formula, space group, system, observed, functional, remark, result
orthorhombic Hg₄AsI₅, Cmce, -, -, r2SCAN+rVV10, -, number of electrons in occupied 5d states per Hg atom 9.9; occupied Hg 5d band centre relative to the VBM -6.29 eV; number of electrons in occupied 4s states per As atom 1.8; occupied As 4s band centre relative to the VBM -10.85 eV; number of electrons in occupied 4p states per As atom 3.9; number of electrons in occupied 5p states per I atom 5.5
orthorhombic C₉H₁₄Cl₃HgN, Ama2, -, -, r2SCAN+rVV10, -, number of electrons in occupied 2p states per C atom 3.0; occupied C 2p band centre relative to the VBM -4.40 eV; number of electrons in occupied 3p states per Cl atom 5.6; occupied Cl 3p band centre relative to the VBM -1.25 eV
orthorhombic Ba₆AuZn₅, Cmmm, -, -, r2SCAN meta-GGA, -, cell volume per atom 33.5 Å3/atom
half-Heusler YNiBi, F-43m, -, -, r2SCAN meta-GGA, -, compression modulus 88 GPa
BaMgPdGa2, Imm2, -, -, r2SCAN meta-GGA, "metallic, and in good metals electrons carry most of the heat", B/G 2.46; longitudinal wave velocity 3.84 km s⁻¹; sound velocity vT (shear mode) 1.97 km s⁻¹; average speed of sound 2.21 km s⁻¹; Debye temp. 231 K; lower limit of lattice thermal conductivity 0.54 W m⁻¹ K⁻¹
hexagonal Nb₃VTe₆, P6₃22, -, -, r2SCAN+rVV10, -, cell volume per atom 24.7 Å3/atom
triclinic C₈H₂₃AgN₂O₅, P1̄, -, -, r2SCAN+rVV10, -, cell volume per atom 8.1 Å3/atom
LiAg2IBr6, P1, -, -, r2SCAN+rVV10, -, E_form -0.48 eV per atom
trigonal VNi₂P₂, P3̄m1, -, -, r2SCAN meta-GGA, -, V-3d N(EF) per eV per V atom 1.16; Ni-3d N(EF) per eV per Ni atom 0.78; P-3p N(EF) per eV per P atom 0.37
tetragonal LaIn₂Al, P4/mmm, -, -, r2SCAN meta-GGA, -, interband ε2 at 0.5 eV 29; interband ε2 at 0.75 eV 17; interband ε2 at 1 eV 28; interband ε2 at 1.25 eV 49; interband ε2 at 1.5 eV 43; interband ε2 at 2 eV 26
Mg5ZnAl2, Cmcm, -, -, r2SCAN meta-GGA, -, R at λ = 450 nm 89 %; R at λ = 550 nm 89 %; R at λ = 633 nm 89 %; R at λ = 650 nm 89 %
tetragonal MnPt₇Ge₂Bi₂, I4/mmm, -, -, r2SCAN meta-GGA, -, Fermi-level density of states g(EF) in the presence of SOC 0.50 per eV per atom
orthorhombic YGaSi, Imma, -, -, r2SCAN meta-GGA, -, R at λ = 450 nm 51 %; R at λ = 550 nm 57 %; R at λ = 633 nm 59 %; R at λ = 650 nm 59 %
monoclinic Hg₂AsCl₂, C2/m, -, -, r2SCAN+rVV10, -, electron effective mass me* at 10° from c 0.26 m0; effective electron mass in the b direction 0.29 m0; CB effective mass me* at 10° from the a* direction 0.36 m0
tetragonal Ca₂NiPt₄Sb₃, P4̄m2, Mössbauer hyperfine parameters of 121Sb, -, r2SCAN meta-GGA, -, average Mössbauer isomer shift (IS) referenced to InSb 2.07 mm/s
rhombohedral Ce₇FeBr₁₂, R3̄, -, -, r2SCAN+rVV10, -, electron effective mass 6.80 m0
rhombohedral ThZnPN, R3̄m, -, -, r2SCAN meta-GGA, -, electron eff. mass (ab plane) 0.76 m0; electron effective mass along c 0.59 m0
orthorhombic Sc₃ON₂, Immm, -, -, r2SCAN meta-GGA, -, unscreened Drude ħω_p 5.22 eV; lowest of the three principal unscreened plasma energies 5.12 eV; lowest plasmon energy 2.15 eV; width of the transparent region above the plasmon frequency 1.13 eV; plasmonic FOM (−Re ε/Im ε) at 633 nm 1.9; solar absorptivity of the opaque material 39 %
monoclinic CuCd₂GaS₄, Cm, -, -, r2SCAN shifted to the HSE06 gap, -, index of refraction along b at a wavelength of 589 nm 2.39; real part of the refractive index at 589 nm with the electric field 15° off the a axis 2.57; principal index of refraction at λ = 589 nm with vibration direction 12° from c 2.67
hexagonal Ni₆ZnSb, P6̄m2, -, -, r2SCAN meta-GGA, -, rigidity modulus 75.7 GPa; elastic modulus (E) 200 GPa; transverse contraction ratio 0.32; density 9.49 g/cm^3; incompressibility K 188 GPa; universal elastic anisotropy index 0.21
monoclinic Ba₂CaTaO₆, C2/m, -, -, r2SCAN meta-GGA, -, Fermi-level density of states g(EF) in the presence of SOC 0.57 per eV per atom
tetragonal U₂PtC₂, I4/mmm, -, -, r2SCAN meta-GGA, -, absorptive part ε2 of the interband dielectric function averaged from 800 to 2500 nm 25
orthorhombic Pb₂CuPaS₅, Cmc2₁, -, -, r2SCAN + SOC, -, valence-band spin splitting 0.00 meV; conduction-electron spin splitting 27 meV; CB spin-splitting coefficient α 0.21 eV Å
fcc argon, -, -, "refractive index = 1.29 (solid, at 488 nm, 60 K), electronic permittivity = 1.66", r2SCAN+rVV10 shifted to the HSE06 gap, -, long-wavelength limit of the optical refractive index n∞ 1.36; electronic dielectric constant 1.86; 589 nm refractive index 1.37; reciprocal dispersive power 100; energy at which direct absorption first reaches 1 per micrometre 10.41 eV; theoretical optical absorption onset relative to Eg 0.00 eV
tetragonal Sr₂Pt₄As₃, I4̄m2, -, -, r2SCAN meta-GGA, -, principal component of the electric field gradient at the strontium site 1.54 ×10²¹ V/m²; EFG asymmetry parameter η at the Sr site 0.52; magnitude of the Sr quadrupole coupling constant 11.4 MHz; max. NQR freq. (Sr) 1.85 MHz
tetragonal Rb₂TlZrOF₅, I4mm, -, -, r2SCAN meta-GGA, -, average Bader volume of Rb 29.4 Å³; average Bader volume of Tl 28.0 Å³; average Bader volume of Zr 10.1 Å³; average Bader volume of O 20.6 Å³; average Bader volume of F 17.5 Å³
triclinic C₁₇H₁₇BrClNO₃, P1̄, -, -, r2SCAN+rVV10, -, Bader partial charge averaged over C sites 0.19 e; Bader partial charge averaged over H sites 0.11 e; Bader partial charge averaged over O sites -1.19 e; Bader partial charge averaged over N sites -1.24 e; Bader partial charge averaged over Br sites -0.08 e; Bader partial charge averaged over Cl sites -0.28 e
rhombohedral Sr₅ZrTi₄O₁₅, R3̄m, -, -, r2SCAN meta-GGA, -, rate of change of the band gap with pressure 13.1 meV/GPa; theoretical dE_g/d ln V -2.40 eV; incompressibility K 182 GPa
monoclinic Gd₄Ni₂Zn₃, P2/m, -, -, r2SCAN meta-GGA, -, Bader partial charge averaged over Gd sites 1.26 e; Bader partial charge averaged over Ni sites -1.10 e; Bader partial charge averaged over Zn sites -0.94 e
Na2Ag2Br5, Ima2, -, -, r2SCAN+rVV10, -, principal component of the electric field gradient at the sodium site 0.76 ×10²¹ V/m²; EFG asymmetry parameter η at the Na site 0.24; magnitude of the Na quadrupole coupling constant 1.91 MHz; max. NQR freq. (Na) 0.962 MHz
Sc2RuPt3Si4, P-4m2, -, -, r2SCAN meta-GGA, -, average Bader volume of Sc 11.4 Å³; average Bader volume of Ru 18.8 Å³; average Bader volume of Pt 25.2 Å³; average Bader volume of Si 10.9 Å³
triclinic SrBi₇Ti₆O₂₄, P1, -, -, r2SCAN meta-GGA, -, cell volume per atom 12.9 Å3/atom